Compound & Space group & System & observed & Theory & Remark & Result \\
\hline
TbTa2Os2 & I4/mmm & - & - & r2SCAN meta-GGA & - & V/N 20.3 Å³ per atom \\
ilmenite-type manganese metatitanate & - & (0001) slab & - & the study of adsorption in HSE06 (starting from r²SCAN's structures) & - & HSE06 adsorption energy of H 0.88 eV; E$_{ads}$ of CH$_3$ (HSE06) 1.41 eV; HSE06 adsorption energy of H relative to that of CH$_3$ -0.52 eV \\
MgBe2N2 & P-3m1 & - & - & HSE06 hybrid DFT & - & calculated min. direct gap 6.56 eV \\
AlHg$_2$CuS$_4$ & I$\bar{4}$ & - & - & the study of doping limits (r²SCAN+rVV10, against HSE06's band edges) & - & upper limit of the Fermi level under n-type doping, measured down from the CBM 0.19 eV; p-type doping limit above the VBM 0.32 eV; max(n-type doping limit below CBM, p-type doping limit above VBM) 0.32 eV \\
PdSc & Pm$\bar{3}$m & non-spin-polarized & PdSc (Pm-3m): volume = 17.69 Å³/atom (diffraction) & r2SCAN meta-GGA & - & V/N 17.9 Å³ per atom \\
LiZn2V3O8 & C2/m & - & - & r²SCAN+rVV10 & - & largest local moment 1.13 μ_B; saturation magnetisation μ_0M_s 0.00 T; energy advantage of parallel spin alignment over the best alternative arrangement -12 meV per magnetic atom \\
α-trigermanium tetranitride & - & (10$\bar{1}$0) slab & - & r2SCAN meta-GGA & may be polar & E$_{surf}$ 2.08 J/m^2 \\
Al$_2$BaSb$_2$O$_7$ & R32 & - & - & r2SCAN meta-GGA & - & bulk modulus 61 GPa \\
Sn$_4$Pt$_2$Ni$_3$ & P3m1 & - & - & r2SCAN meta-GGA & - & total magnetic moment per atom 0.00 Bohr magnetons per atom \\
BiZr & Fm$\bar{3}$m & - & - & r²SCAN+rVV10 & - & density 9.42 g/cm³; energy above the lowest-energy combination of other phases 207 meV per atom; cohesive energy (E$_{coh}$) 4.57 eV/atom; electronic DOS g(E$_F$) 0.74 per eV per atom \\
ScTaP$_2$O$_{12}$S & Cc & (100) slab & - & r2SCAN meta-GGA & may be polar & E$_{surf}$ 0.99 J/m^2 \\
Mo$_3$TlSe$_3$ & P6$_3$/m & - & band gap = 0 eV (Fe3Te3Tl type, a metal, no gap) & HSE06 hybrid DFT & - & calculated band-gap energy 0.00 eV \\
BeZrSi & P6$_3$/mmc & - & - & GGA-PBEsol & - & rigidity modulus 122 GPa; E 288 GPa \\
TlCsO$_2$ & R$\bar{3}$m & - & - & r2SCAN meta-GGA & - & splitting between the top two valence bands at the VBM 0.17 eV \\
mullite-type Ga$_4$Bi$_2$O$_9$ & - & gap: HSE06 & - & the Bethe-Salpeter equation (on r²SCAN's bands, from HSE06's gap) & - & excitation energy of the lowest bright exciton (using the HSE06 band gap) 3.94 eV \\
RhTcHf$_2$ & P4/mmm & - & - & r2SCAN meta-GGA & - & density 13.51 g/cm³; energy above the lowest-energy combination of other phases -57 meV per atom; cohesive energy (E$_{coh}$) 6.94 eV/atom; electronic DOS g(E$_F$) 0.29 per eV per atom \\
Ga$_4$CdCu$_{15}$ & P4/mmm & (115) slab & - & r2SCAN meta-GGA & - & E$_{surf}$ 1.23 J/m^2 \\
zinc molybdenum oxide & P$\bar{1}$ & (011) slab & - & r2SCAN meta-GGA & - & E$_{surf}$ 0.40 J/m^2 \\
Al$_7$GaAg$_8$Te$_{16}$ & I$\bar{4}$ & - & - & HSEsol & - & calculated band-gap energy 1.91 eV \\
YScSe3 & Cmcm & - & - & r²SCANh & - & calculated band-gap energy 1.00 eV \\
YIr3B2 & P6/mmm & - & - & DFT-LDA & - & bulk modulus 280 GPa \\
BaLa5Te8 & I-4 & - & - & r²SCAN+rVV10 & - & formation energy per atom -1.91 eV/atom \\
LaPd5 & P6/mmm & - & volume = 17.97 Å³/atom (diffraction) & r2SCAN meta-GGA & - & V/N 18.4 Å³ per atom \\
Mo$_3$WSe$_8$ & P$\bar{6}$m2 & (0001) slab & - & HSE06, as a correction to r²SCAN+rVV10 & - & ionization potential from the HSE06 hybrid functional 5.31 eV; E$_{vac}$ − E$_{CBM}$ (HSE06, most stable face) 3.97 eV \\